DFT results

compound, space group, system, functional, remark, result, measured
zinc-blende SiGe, -, -, WC, -, direction-averaged hole mass mh (harmonic mean) 0.145 m₀, -
α-Si₃N₄, -, -0.5% (0001) biaxial strain, PBE, -, ε⊥ (normal to the (0001) plane) 0.276 %, -
Rb2CuSbCl6, Fm-3m, -, HSEsol, -, theoretical minimum direct band gap 2.912 eV, -
InSe, P6₃mc, -, PET-MAD-S 1.6 (machine-learned potential), -, formation enthalpy -0.38 eV atom⁻¹, "InSe (phase not stated): formation enthalpy -118 kJ/mol (powder, 298.15 K, uncertainty 13 kJ/mol, auxiliary data not documented, oxygen combustion calorimetry)"
TiN, P6₃/mmc, +2% [112̄0] uniaxial strain, PBEsol, -, theoretical E_gap 0.00 eV, "unstrained TiN (phase not stated): band gap 0 eV (metallic, no gap)"
Ge₂Sb₂S₅, -, two-dimensional crystal, r²SCAN, -, theoretical E_gap 0.81 eV, -
CaAg2GeO4, I-42m, -, LDA, doubtful, direction-averaged hole mass mh (harmonic mean) 2.955 m₀, -
Pb2ScNbO6, Amm2, -, HSEsol, -, theoretical E_gap 3.69 eV, "Pb2ScNbO6 (alloy, Pm-3m): band gap 3.2 eV (optical absorption edge)"
BiSbTe₃, Pmc2₁, "biaxially strained by +1.6% in the (001) plane, cell otherwise fixed", PBE+D3(BJ), -, direction-averaged hole mass mh (harmonic mean) 0.213 m₀; E(ε) − E(0) 4.034 meV per atom; mean biaxial stress (tension positive) 1.220 GPa, "BiSbTe3 (R-3m): hole mass 0.14 m_e (single crystal, cyclotron mass, p-type metallic sample, Shubnikov-de Haas oscillations)"
fct CoPt, -, P = 1.5 GPa, PBE, -, theoretical E_gap 0.00 eV, "CoPt (phase not stated) at ambient pressure: band gap 0 eV (metallic, no gap)"
B3 AlP, -, -3% (110) biaxial strain, PBEsol, -, cell volume per atom 19.8 Å³/atom, -
Ge₂Ga₂Te₅, P3̄m1, -, rVV10, -, lattice parameter a 4.198 Å; unit-cell edge length c 16.84 Å; mass per unit volume 5.961 g/cc; mean NN distance 2.884 Å, -
Na₂MgCd, P6₃/mmc, +3% [11̄00] uniaxial strain, MACE-MPA-0 (machine-learned potential), without LO-TO splitting, ω_max(Γ) 185 cm-1, -
B3 BeSe, -, -, r²SCAN, -, bulk elastic modulus 80 GPa, bulk modulus 92.2 GPa
Mg₄SnGeSi₂O₁₂, P1, +2% (100) biaxial strain, SevenNet-l3i5 (machine-learned potential), -, E(ε) − E(0) 4.071 meV per atom; mean biaxial stress (tension positive) 2.553 GPa, -
SiSn, Pmma, "biaxially strained by +1.5% in the (001) plane, cell otherwise fixed", PET-MAD-S 1.6 (machine-learned potential), -, E(ε) − E(0) 4.898 meV per atom; mean biaxial stress (tension positive) 1.872 GPa, -
GeSiO4, Cmmm, +3% biaxial strain in the (001) plane, PBEsol, -, lowest q = 0 optical phonon frequency ν_opt (minus sign if imaginary) 189.3 cm-1; direction-averaged optical dielectric constant 3.962, -
ScAlN2, P4/mmm, -, PW91, doubtful, ε(0) 96.6, -
AuBiCl₄, C2/m, -, optB88-vdW, doubtful, direction-averaged hole mass mh (harmonic mean) 1.817 m₀, -
AgAl₃, P4/mmm, lattice fixed to that of CoAl₃, MACE-MPA-0 (machine-learned potential), without LO-TO splitting, ω_max(Γ) 410 cm-1, -
SrCaF₄, R3̄m, +1.5% (0001) biaxial strain, PBE, -, E(ε) − E(0) 2.193 meV per atom; mean biaxial stress (tension positive) 1.578 GPa, -
Hg2Sn2SeTe3, P4/mmm, -, MACE-MPA-0 (machine-learned potential), without LO-TO splitting, ω_max(Γ) 99 cm-1, -
SiWO₅, I4mm, P = 9 GPa, HSE06, -, theoretical E_gap 3.19 eV, -
Ni₆BAs₂, P6̄2m, -, MACE-MPA-0 (machine-learned potential), -, cell volume per atom 11.1 Å³/atom, -